First-principles data

Within PET-OMat-S (machine-learned potential), LaZn<sub>2</sub>GaAl (Imm2, no. 44) is found to have a shear modulus (Hill average) of 46.65 GPa, a Young's modulus (Hill average) of 115.1 GPa, a Poisson's ratio (Hill average) of 0.233, a longitudinal speed of sound in a polycrystal of 4.700 km/s, a transverse speed of sound in a polycrystal of 2.772 km/s and an elastic Debye temperature of 336.7 K.

ordered Zn<sub>0.25</sub>Hg<sub>0.75</sub>Se<sub>0.5</sub>S<sub>0.25</sub>Te<sub>0.25</sub> (Pm, no. 6) was studied in Stillinger-Weber (force field), where its shear modulus (Hill average) equals 20.90 GPa, its Young's modulus (Hill average) equals 55.93 GPa, its highest zone-centre vibration of the computed cell equals 393.1 cm⁻¹, its energy of mixing from Hg4Se2STe and Zn4Se2STe in the Pm structure equals 4.837 meV/atom, its Poisson's ratio (Hill average) equals 0.338 and its longitudinal speed of sound in a polycrystal equals 3.372 km/s.

Within PET-OMAD-S (machine-learned potential), Hf<sub>3</sub>TiCN<sub>3</sub> (P4mm, no. 99) is found to have a shear modulus (Hill average) of 164.7 GPa, a Young's modulus (Hill average) of 404.7 GPa, an elastic constant C11 of 465.3 GPa, an elastic constant C12 of 189.2 GPa, an elastic constant C13 of 98.50 GPa and an elastic constant C33 of 533.0 GPa.

Within PET-OMat-S (machine-learned potential), Ga<sub>4</sub>Al<sub>2</sub>N<sub>3</sub>As<sub>3</sub> (P-4m2, no. 115) is found to have a shear modulus (Hill average) of 53.81 GPa, a Young's modulus (Hill average) of 135.7 GPa, an elastic constant C11 of 186.3 GPa, an elastic constant C12 of 28.36 GPa, an elastic constant C13 of 68.29 GPa and an elastic constant C33 of 149.1 GPa.

Within PET-OMAD-S (machine-learned potential), Mg3GaN (Pm-3m) is found to have a shear modulus (Hill average) of 45.49 GPa, a Young's modulus (Hill average) of 113.0 GPa, an elastic constant C11 of 118.2 GPa, an elastic constant C12 of 50.30 GPa, an elastic constant C44 of 55.34 GPa and a Poisson's ratio (Hill average) of 0.242.

LiYAuIn (F-43m, no. 216) was studied in DFT-PBEsol, where its shear modulus (Hill average) equals 47.63 GPa, its Young's modulus (Hill average) equals 120.2 GPa, its elastic constant C11 equals 122.1 GPa, its elastic constant C12 equals 65.24 GPa, its elastic constant C44 equals 67.32 GPa and its Poisson's ratio (Hill average) equals 0.262.

Sc4Pd3PtBi4 (P-43m) was studied in hybrid DFT (HSE06), where its shear modulus (Hill average) equals 44.24 GPa, its Young's modulus (Hill average) equals 115.6 GPa, its elastic constant C11 equals 147.2 GPa, its elastic constant C12 equals 76.14 GPa, its elastic constant C44 equals 51.24 GPa and its Poisson's ratio (Hill average) equals 0.307.

Within DFT-PBEsol, ordered GaP<sub>0.6</sub>Sb<sub>0.4</sub> (R3m, no. 160) is found to have a shear modulus (Hill average) of 37.82 GPa, a Young's modulus (Hill average) of 95.35 GPa, an elastic constant C11 of 119.3 GPa, an elastic constant C12 of 43.46 GPa, an elastic constant C13 of 32.94 GPa and an elastic constant C33 of 140.1 GPa.

Within MACE-MPA-0 (machine-learned potential), Ti<sub>3</sub>Cu (Pm-3n, no. 223) is found to have a shear modulus (Hill average) of 54.17 GPa, a Young's modulus (Hill average) of 140.3 GPa, an elastic constant C11 of 177.9 GPa, an elastic constant C12 of 82.09 GPa, an elastic constant C44 of 58.80 GPa and a Poisson's ratio (Hill average) of 0.295.

Within PET-OMAD-S (machine-learned potential), SnGeSi<sub>4</sub> (P3m1, no. 156) is found to have a shear modulus (Hill average) of 38.67 GPa, a Young's modulus (Hill average) of 98.49 GPa, an elastic constant C11 of 130.8 GPa, an elastic constant C12 of 44.73 GPa, an elastic constant C13 of 39.88 GPa and an elastic constant C33 of 141.0 GPa.

Within DFT (r2SCAN), B2 cesium iodide (under 0.5 GPa) is found to have a shear modulus (Hill average) of 8.73 GPa, a Young's modulus (Hill average) of 21.87 GPa, an elastic constant C11 of 27.13 GPa, an elastic constant C12 of 8.59 GPa and an elastic constant C44 of 8.38 GPa. In experiments on CsI (CsCl type, Pm-3m) at ambient pressure, the shear modulus is 7.24 GPa (298 K, Hill average of measured single-crystal constants, ultrasonic pulse) and the C44 is 6.29 GPa (single crystal, 298 K, adiabatic). In experiments on CsI (Pm-3m) at ambient pressure, the C11 is 24.524 GPa (300 K) and the C12 is 7.93 GPa (single crystal, 4.2 K). In experiments on CsI (cubic, Pm-3m) at ambient pressure, the Young's modulus is 18 GPa (polycrystal, 293 K).

Within PET-OMat-S (machine-learned potential), Mg<sub>2</sub>LaAg<sub>2</sub> (I4/mmm, no. 139) is found to have a shear modulus (Hill average) of 9.69 GPa, a Young's modulus (Hill average) of 27.38 GPa, an elastic constant C11 of 54.89 GPa, an elastic constant C12 of 53.04 GPa, an elastic constant C13 of 44.70 GPa and an elastic constant C33 of 76.03 GPa.

Zr4PdAu (Cmmm) was studied in EAM (force field), where its shear modulus (Hill average) equals 23.29 GPa, its Young's modulus (Hill average) equals 65.75 GPa, its Poisson's ratio (Hill average) equals 0.412, its longitudinal speed of sound in a polycrystal equals 4.255 km/s, its transverse speed of sound in a polycrystal equals 1.649 km/s and its elastic Debye temperature equals 199.9 K.

Within DFT-PBEsol, ordered InP<sub>0.125</sub>As<sub>0.875</sub> (R3m, no. 160) is found to have a shear modulus (Hill average) of 26.97 GPa, a Young's modulus (Hill average) of 69.86 GPa, an elastic constant C11 of 98.64 GPa, an elastic constant C12 of 39.14 GPa, an elastic constant C13 of 32.79 GPa and an elastic constant C33 of 105.1 GPa.

Sr<sub>4</sub>Au<sub>4</sub>InAg<sub>3</sub> (P1, no. 1) was studied in PET-OMAD-S (machine-learned potential), where its shear modulus (Hill average) equals 17.65 GPa, its Young's modulus (Hill average) equals 47.74 GPa, its highest zone-centre vibration of the computed cell equals 148.9 cm⁻¹, its energy of mixing from SrAuAg and SrAuIn in the C2/m structure equals 8.805 meV/atom, its Poisson's ratio (Hill average) equals 0.352 and its longitudinal speed of sound in a polycrystal equals 2.951 km/s.

Within DFT-PBEsol, RhAgCu2 (Fm-3m) is found to have a shear modulus (Hill average) of 45.86 GPa, a Young's modulus (Hill average) of 126.7 GPa and a Poisson's ratio (Hill average) of 0.381.